DFT results

Formula; Symmetry; System; Theory; Remark; Result; expt.
AlAg5Mn; P4/mmm; -; TM; doubtful: it includes the strain energy of another functional's geometry; formation energy 0.20 eV/atom; -
SrNa2Se2; P-3m1; -; PBEsol+D3(BJ); -; calculated band gap 2.49 eV; -
Zn2MgCl6; C2/m; biaxially strained by -1.5% in the (001) plane; HSE06; doubtful; hole mass (harmonic mean over directions) 1.036 m_e; -
M-type TaLuO4; -; biaxially strained by +1% in the (100) plane; HSE06; -; volume 12.1 Å³/atom; unstrained TaLuO4 (P2/c): volume 11.92 Å³/atom (diffraction)
BiIr2AsS2; P21; -; PBEsol; -; volume 17.7 Å³/atom; -
Fe6Si3N2; R-3m; at 6 GPa; PBEsol; -; magnetic moment 0.34 μB/atom; -
ordered TaGa0.75Al0.25; Pmm2; -; HSE06; -; formation energy -0.29 eV/atom; -
Y3GaO6; Cmc21; +2.4% uniaxial strain along [100]; DD-r2SCANH; -; calculated band gap 6.29 eV; unstrained Y3GaO6 (Cmc21): band gap 5.49 eV (powder, UV-visible absorption)
InPtZrLi; P4/nmm; -; r2SCAN; -; "density 9.177 g/cm³; mean distance to the nearest neighbour 2.749 Å; lattice constant a 4.835 Å; lattice constant c 6.317 Å; mean distance from the Pt site to its 14 nearest neighbours 3.096 Å"; -
Pd6NiAg; P4/mmm; +0.5% uniaxial strain along [001]; PBEsol; -; "lattice constant a 3.853 Å; lattice constant c 7.717 Å; density 11.67 g/cm³; mean distance to the nearest neighbour 2.683 Å; shortest distance from Ni to its first shell of neighbours 2.669 Å; longest distance from Ni to its first shell of neighbours 2.725 Å"; -
CoRuZrGe; P-43m; -; PBEsol; -; "density of states within about 0.4 eV of the Fermi level 0.493 states/eV per atom; spin polarisation near the Fermi level 13.37 %; largest spin moment on one atom 0.749 μB; energy relative to the F-43m order -39.66 meV/atom"; -
Mg3Au2Y3; P-62m; -; r2SCAN; -; volume 24.9 Å³/atom; -
NbTiO4; I-4m2; [100], [001] shear strain component = +6.75%; PBEsol; -; "density of states within about 0.2 eV of the Fermi level 0.594 states/eV per atom; spin polarisation near the Fermi level 51.98 %; largest spin moment on one atom 0.393 μB; energy relative to the unstrained cell 5.125 meV/atom; shear stress 2.132 GPa"; -
Sc5GaAs6; P4/mmm; -; PET-OMAD-S (machine-learned potential); -; "elastic constant C44 23.79 GPa; Poisson's ratio (Hill average) 0.283; longitudinal speed of sound in a polycrystal 5.200 km/s; transverse speed of sound in a polycrystal 2.859 km/s; elastic Debye temperature 350.4 K"; -
litharge (PbO); -; uniaxial [110] strain of -1%; r2SCAN+rVV10; -; volume 19.8 Å³/atom; unstrained PbO (P4/nmm): volume 19.64 Å³/atom (diffraction)
LiUFe4Sb4; Cmmm; -; r2SCAN; -; volume 20.2 Å³/atom; -
BaAl2V2O8; P-3; -; PBEsol; -; calculated band gap 0.00 eV; -
InPt4Sc5; P4/mmm; -; MS-B86bl; doubtful; density of states within about 0.2 eV of the Fermi level 0.512 states/eV per atom; -
V2NiMnO7; C2; uniaxial [001] strain of -1.5%; r2SCAN; not the ground state; volume 12.0 Å³/atom; -
alpha-VSr2O4; -; -; r2SCAN; -; volume 13.1 Å³/atom; volume 13.22 Å³/atom (diffraction)
Al4Fe5Cr; P4/mmm; uniaxial [001] strain of +1.5%; PBEsol; -; "largest spin moment on one atom 0.707 μB; energy relative to the unstrained cell 1.568 meV/atom; uniaxial stress, positive in tension 2.978 GPa"; -
CuNi2Ti3; P-3m1; -; EAM (force field); without LO-TO splitting; highest zone-center phonon 271 cm-1; -
NiCa2N2; I4/mmm; -; PBEsol+U+SOC; -; "largest spin moment on one atom 1.242 μB; largest orbital moment on one atom, in size 0.138 μB"; -
AuMgP; P63/mmc; -; sX-LDA; -; calculated band gap 0.00 eV; -